Within PBE, PdPt3 (Pm-3m) is found to have a volume of 15.5 Å³/atom.
ordered GaSb0.5As0.5 (P-4m2) (-3% biaxial strain in the (100) plane) was studied in MACE-MPA-0 (machine-learned potential), where its energy relative to the unstrained cell equals 16.67 meV/atom and its mean in-plane stress, positive in tension equals -3.404 GPa.
Within MACE-MPA-0 (machine-learned potential), AlInGa2O6 (P-3m1) is found to have a lowest optical phonon at the zone centre (negative if imaginary) of 96.55 cm⁻¹.
Within PBEsol, W6Mo (Fmmm) (+0.75% uniaxial strain along [010]) is found to have a lattice constant a of 3.144 Å, a lattice constant b of 4.483 Å, a lattice constant c of 31.14 Å, a density of 18.14 g/cm³, a mean distance to the nearest neighbour of 2.721 Å and a shortest distance from W to its first shell of neighbours of 2.715 Å.
Within PBE, a freestanding sheet of MoReS3Se (+0.5% biaxial strain in its plane) is found to have a mean distance to the nearest neighbour of 2.419 Å, a height between the outermost atoms of 3.409 Å, a shortest distance from Re to its first shell of neighbours of 2.375 Å and a longest distance from Re to its first shell of neighbours of 2.520 Å.
Within PBE, MnZn (Pm-3m) (remark: not the ground state) is found to have a volume of 13.4 Å³/atom. In experiments on it, the volume is 14.47 Å³/atom (diffraction).
SnGeSi10 (Cm) was studied in GFN1-xTB (tight binding) (remark: doubtful: the gap is so narrow that the bands may be inverted), where its mean electron effective mass equals 0.42 m_e.
Within r2SCAN, B2 TiRu (+2.4% uniaxial strain along [110], other dimensions held) (remark: without LO-TO splitting) is found to have a highest zone-center phonon frequency of 224 cm-1.
Within PBEsol+U, Cu2GeO4 (I-42m) is found to have a volume of 11.4 Å³/atom.
Within PBEsol, tantalum carbide (P3m1) is found to have a lattice constant a of 3.399 Å, a lattice constant c of 27.42 Å, a density of 11.68 g/cm³, a mean distance to the nearest neighbour of 2.067 Å and a shortest distance from Ta to another atom of 2.053 Å. In experiments on TaC (Fm-3m), the density is 14.48 g/cm³ (theoretical (fully dense)).
K2TaNbS6 (Fm-3m) was studied in PBE, where its lattice constant a equals 9.736 Å, its density equals 3.918 g/cm³ and its mean distance to the nearest neighbour equals 2.633 Å.
Within HSE06, Pt2NCl (P-4m2) (-0.8% biaxial strain in the (001) plane) is found to have a calculated band gap of 0.00 eV.
Within PBEsol, Ti4Al2CN (P-3m1) (at 10 GPa) is found to have a change in volume of -5.578 %.
GeSi2 (C2/m) (+3.6% uniaxial strain along [100], other dimensions held) was studied in PBEsol, where its lowest optical phonon at the zone centre (negative if imaginary) equals 100.6 cm⁻¹.
Within PBEsol, 4H-zinc sulfide is found to have a volume of 19.2 Å³/atom. As measured, ZnS (P63mc) has a volume of 19.81 Å³/atom (4-layer polytype, diffraction).
ordered Zr0.25Ti0.75Si (Pmc2_1) (Pmc21 order with 40% unlike pairs) was studied in PBEsol, where its formation energy equals -0.87 eV/atom.